DFT results

GaP / PBEsol+D3 / Voigt–Reuss–Hill shear modulus 49.84 GPa / Young's modulus (Voigt–Reuss–Hill average) 124.4 GPa / C11 128.7 GPa / C12 59.22 GPa / C44 63.49 GPa / Poisson's ratio (Voigt–Reuss–Hill average) 0.248; vs measured: shear modulus = 58 GPa (zincblende, isotropic polycrystal average), Young's modulus = 142.9 GPa (zincblende, isotropic polycrystal average), C11 = 141.2 GPa (cubic ZnS structure), C12 = 62.03 GPa, C44 = 70.47 GPa (zincblende, single crystal, 300 K, n-type, 1-8e16 cm-3), Poisson's ratio = 0.307 (zincblende)
(001) rock-salt BiY surface, film 12.5 angstroms in thickness / PET-OMat-S (machine-learned potential) / specific surface energy 0.47 J m-2
BiSbSe₂Te [R3m], nanosheet, thickness of 2 layers / HSE06@PBE (remark: doubtful) / electron affinity 4.14 eV
Ti2TaNbAl12 [Pmmm], neutral Ta-on-Ti antisite, 32-atom cell, from the pure elements / DFT (LDA) (remark: doubtful: it includes the strain energy of another functional's geometry) / defect formation enthalpy ΔHf 0.29 eV
Ni3Sn2Sb2 [C2/m] / SevenNet-0 (machine-learned potential) / cell volume per atom 18.6 Å3/atom
(112̄0) Al₂As₂GaP surface [P3m1], film 7.9 angstroms in thickness / PBE+D3(BJ) / ionisation energy 5.32 eV
(110) B2 CoTi surface, film 8.4 angstroms in thickness / vdW-DF2 / density of states N(E) averaged over approximately EF ± 0.2 eV 0.843 states/eV per atom / electron spin polarization in an energy window around EF 22.28 % / largest single-site spin moment (m_max) 0.637 Bohr magnetons
GeSSe [Cc], substitutional Ga on the Ge site, Ga doping level: 25% / DFT-PBEsol / net spin magnetization integrated over the cell 0.998 Bohr magnetons / largest single-site spin moment (m_max) 0.222 Bohr magnetons
(100) CCsNS surface [Pnma], film 7.9 angstroms in thickness / DFT-PBE / calculated bandgap energy 3.91 eV
L12 Cu₃Pd [Pm3̄m] / DFT (LDA) / calculated bandgap energy 0.00 eV; vs measured: Cu3Pd (Fm-3m): band gap = 0 eV (a metal, no gap)
Ge₃N₄ [I4̄3d], substitutional O on the N site, site fraction 1/16 / SevenNet-l3i5 (machine-learned potential) / substitution energy -1.07 eV
Fe₂Ni₃ [Immm] / PET-OMat-S (machine-learned potential) / bulk modulus 183 GPa
(110) AlAs surface, film 18.1 angstroms in thickness / DFT-PBEsol / electron affinity 4.50 eV; vs measured: AlAs (F-43m): electron affinity = 3.5 eV (approximate value)
WMoS4, sheet / DFT-PBE / a-axis length 3.185 Å / lattice parameter b 5.518 Å / average nearest-neighbor distance 2.414 Å / geometric thickness (center to center of the outermost atoms) 3.135 Å / mean S–neighbor distance (3 nearest neighbors) 2.416 Å
ordered Hf₀.₇₅Zr₀.₂₅SSe [Pm], nanosheet, thickness of 2 layers / PBE+D3(BJ) / average nearest-neighbor distance 2.585 Å / geometric thickness (center to center of the outermost atoms) 9.272 Å / average interlayer distance d 5.973 Å
GeSb₂Te₄ [R3m], nanosheet, 1-layer-thick film / rev-vdW-DF2 (remark: doubtful) / ionisation energy 5.32 eV
Na₄O₈SSe [F222], substitutional Cl on the O site (4-fold site), site fraction 1/16 / HSE06@PBE / calculated max. energy gap near EF 3.230 eV / calculated HOMO-LUMO energy gap ΔEHL 1.721 eV / net spin magnetization integrated over the cell 1 Bohr magnetons / largest single-site spin moment (m_max) 0.140 Bohr magnetons
HgGeNAs [P3m1], (11-20) surface, 3.9 Å film / DFT-PBE / specific surface energy 0.22 J m-2
CaBaZr2O6 [Amm2] / DFT-PBEsol / E_form -3.36 eV atom⁻¹
shandite-type Ni3Sn2S2 [R-3m] / DFT-PBEsol / E_form -0.46 eV atom⁻¹
ordered In₀.₅Ga₀.₅S [R3m], nanosheet, thickness of 3 layers / revPBE+D3(BJ) / calculated bandgap energy 1.17 eV
ordered Mg₀.₅Hg₀.₅Se₀.₂₅Te₀.₇₅ [Pmm2], substitutional Sb on the Te site (site 2 of 2), Sb doping level: 8.33% / DFT-HSE06 / calculated max. energy gap near EF 0.618 eV
ordered Sc₀.₅In₂.₅YN₄ [Pm] / PET-OMat-S (machine-learned potential) / Voigt–Reuss–Hill shear modulus 89.31 GPa / Young's modulus (Voigt–Reuss–Hill average) 225.6 GPa / highest zone-center phonon frequency of the computed cell 565.0 1/cm / energy of mixing ΔE_mix (reference states: Sc₃YN₄ and In₃YN₄, both in space group P21/m) 15.11 meV/atom / Poisson's ratio (Voigt–Reuss–Hill average) 0.263 / polycrystalline longitudinal sound velocity 6.254 km/s
KTlO [C2/m] / vdW-DF2 / cell volume per atom 26.1 Å3/atom; vs measured: volume = 23.41 Å³/atom (diffraction)
H₃Ti₂Zr [Ama2] / rSCAN / density of states N(E) averaged over approximately EF ± 0.4 eV 0.576 states/eV per atom
Hf₃N₄Nb [C2/m] / MACE-MPA-0 (machine-learned potential) / cell volume per atom 11.5 Å3/atom
layered perovskite Br₉Cs₃Sb₂, substitutional Mg on the Sb site, Mg doping level: 25% / HSEsol (remark: doubtful) / net spin magnetization integrated over the cell 1 Bohr magnetons
Ti6BSn2 [P-62m], Sb substituting for Sn, 1 in 6 / DFT-PBE / substitution energy -0.60 eV
B2 AlSc [Pm3̄m] / DFT-PBEsol / a-axis length 3.346 Å; vs measured: a = 3.45 Å (CsCl type, 298 K)
(100) CoNiSi₂Zr surface [I4̄m2], film 3.7 angstroms in thickness / DFT-PBEsol / specific surface energy 2.42 J m-2
Fe₂MnNi₆Pd₃ [Pm] / DFT-PBEsol / calculated bandgap energy 0.00 eV
ordered Ta₀.₅Nb₀.₅Co₃ [P6̄m2] / DFT-PBE / density of states N(E) averaged over approximately EF ± 0.4 eV 1.034 states/eV per atom